Calculated properties

HISS gives Zn4HgSeTe4 (11-20) in R3m, rhombohedral (6.4-Å-thick slab) an electron affinity χ of 3.42 eV. mBEEF gives the (100) surface of Sr2TeH2 in I4/mmm (8.2 Å film) an electron affinity χ of 1.79 eV. rSCAN gives ZnLi4N2 (11-20) in R-3m, rhombohedral (9.0-Å-thick slab) an electron affinity χ of 2.57 eV. PBEsol gives GaKSe2 (001) in C2/c, monoclinic (21.4-Å-thick slab) an electron affinity χ of 2.94 eV. PBEsol predicts that GaAgMg2Se4 (100) in I-42m, tetragonal (11.9-Å-thick slab) has an electron affinity χ of 4.86 eV. HISS predicts that a freestanding sheet of GaInSeTe (remark: doubtful) has an electron affinity χ of 4.45 eV. HSE06 predicts that InCaO2Cl (100) in C2/m, monoclinic (5.4-Å-thick slab) has an electron affinity χ of 4.70 eV. optB88-vdW predicts that AlInSrGe2 (11-20) in P3m1, trigonal (4.4-Å-thick slab) has an electron affinity χ of 3.73 eV. HSE06 predicts that a freestanding sheet of GeS in P3m1, trigonal (2 layers thick) (remark: doubtful) has an electron affinity χ of 4.88 eV. Measurements on GeS (Pnma) find an electron affinity of 4.11 eV (photoemission ionisation energy minus band gap). LDA predicts that a sheet of GeO in Pmn21 (1 layer) has an electron affinity χ of 3.25 eV. HSE12s gives ZrLi2O3 (010) in Cmmm, orthorhombic (19.0-Å-thick slab) an electron affinity χ of 1.75 eV. PBEsol gives the (100) surface of Ag3Te in I4/mmm (4.3 Å film) an electron affinity χ of 4.04 eV.